Sr2AsF (space group P4/mmm, no. 123), Se dopant on an As site (SeAs), 1 in every 8, with -3% equibiaxial strain parallel to (001) in the ordered crystal's frame by PET-OMat-S (machine-learned potential) -> substitution energy -0.84 eV
HfO2 (space group Pca21), (100) surface, 7.8 Å film by GGA-PBEsol (remark: doubtful: a label or description may not fit the structure that was computed) -> electron affinity χ 3.18 eV [observed: HfO2 (phase not stated): electron affinity = 2.5 eV]
Sn2Si5Ge7 (space group Cm, no. 8), B dopant on a Si site (BSi) (site 3 of 3), 1/10 substitution by r²SCAN -> a-axis length 6.906 Å, lattice parameter b 28.19 Å, lattice constant c 3.940 Å, average distance from the dopant site to its 4 nearest neighbors 2.167 Å, change in average atomic volume -3.046 %
Cu2SO4 (space group Fddd, no. 70), ultrathin sheet, 2-layer-thick film by PBE0+D3(BJ)-ATM -> calculated min. direct gap 4.281 eV
Li2RhGa(1 1 0) surface (space group F-43m, no. 216), 4.2 Å thick film by GGA-PBEsol -> average nearest-neighbor distance 2.507 Å, slab thickness d between the centres of the outermost atoms 3.071 Å, shortest interatomic distance 2.403 Å
ScInO3 (space group R32, no. 155), neutral vacant In site (VIn), 40-atom host supercell by DFT-LDA -> calculated maximum bandgap in the neighbourhood of the Fermi energy 2.487 eV, calculated E_gap (HOMO-LUMO) 0.000 eV
SnGeSe4 (space group I-4) by PBE+D3(BJ) (remark: doubtful: it includes the strain energy of another functional's geometry) -> ΔH_f -0.25 eV atom⁻¹
AuCuSn2(10-10) surface (space group P-3m1, no. 164), 7.3 Å thick film by RPBE (remark: doubtful) -> average DOS within approximately ±0.2 eV of the Fermi level 0.581 states/eV per atom
K3NbO8 (space group I-42m, no. 121), Ca dopant on a K site (CaK) (12-fold site), 16.7% Ca doping by DFT-LDA -> net μ_spin per cell 1 μB, maximum site-projected spin moment 0.223 μB
WMo3S6Se2 (space group P3m1, no. 156), P dopant on a Se site (PSe) (next to 3 Mo), 16.7% P doping by GGA-PBE (remark: doubtful) -> net μ_spin per cell 0.248 μB, maximum site-projected spin moment 0.056 μB
CeCo2Si2 (space group I4/mmm), (100) surface, 3.9 Å film by GGA-PBE -> vacuum work function 4.01 eV
Al3GaO6 (space group Cm, no. 8) by GGA-PBE -> calculated maximum bandgap in the neighbourhood of the Fermi energy 3.908 eV, calculated E_gap (HOMO-LUMO) 3.908 eV [observed: Al3GaO6 (alloy, R-3c): band gap = 7.88 eV (film, XPS energy-loss onset)]
Hf2TaNbC4 (space group C2/m, no. 12), neutral vacant C site (VC) (site 4 of 4), supercell size: 32 atoms, reference: pure elements by GGA-PBEsol (remark: doubtful: it includes the strain energy of another functional's geometry) -> energy of formation 1.33 eV
W4S5Se3 (space group P3m1), neutral Se vacancy (site 2 of 3), 36-atom cell, from the pure elements by PET-OMat-S (machine-learned potential) (remark: doubtful: it includes the strain energy of another functional's geometry) -> energy of formation 2.40 eV
HfZrCu2Si4 (space group P4mm, no. 99), neutral N interstitial (N_i), 32-atom host supercell by GGA-PBE -> average DOS within approximately ±0.4 eV of the Fermi level 0.303 states/eV per atom
Ga2AlAs3(1 1 0) surface (space group Cmc21, no. 36), 11.8 Å thick film by GGA-PBEsol -> ionization potential (IP) 5.14 eV
In5P2As2Sb (space group Cm, no. 8), neutral vacant In site (VIn) (site 5 of 5), 30-atom host supercell by PBE+D3(BJ) -> calculated E_gap (HOMO-LUMO) 0.000 eV
Mg4Sn3SiN8 (space group P3m1, no. 156) by MACE-MPA-0 (machine-learned potential) -> ΔH_f -0.47 eV atom⁻¹
SrMgHf2O6 (space group I-42m, no. 121) by HSE06@PBE -> calculated bandgap energy 5.37 eV
ilmenite-type ZnTiO3(11-20) surface, 7.6 Å thick film by GGA-PBEsol -> calculated bandgap energy 2.99 eV [observed: bulk ZnTiO3 (R-3): band gap = 3.06 eV]
Ga5Al3N8 (space group P3m1, no. 156), neutral vacant Ga site (VGa) (site 5 of 5), supercell size: 48 atoms, reference: pure elements by GGA-PBEsol (remark: doubtful: it includes the strain energy of another functional's geometry) -> energy of formation 7.76 eV
CuGaO2 (space group R3m, no. 160) by rev-vdW-DF2 -> ΔH_f -1.25 eV atom⁻¹
BAlAsBi(11-20) surface (space group R3m, no. 160), 5.9 Å thick film by PBE+D4 -> ionization potential (IP) 4.42 eV
RuNiSi2 (space group Pmn21, no. 31) by r²SCAN (remark: doubtful: the gap is so narrow that the bands may be crossed or inverted) -> calculated bandgap energy 0.07 eV